Ce2Ni21B6 (Fm-3m): calculated and measured properties

Volume: calculated: DFT-r2SCAN 10.26 Å³/atom | expt.: 10.50 Å³/atom (diffraction)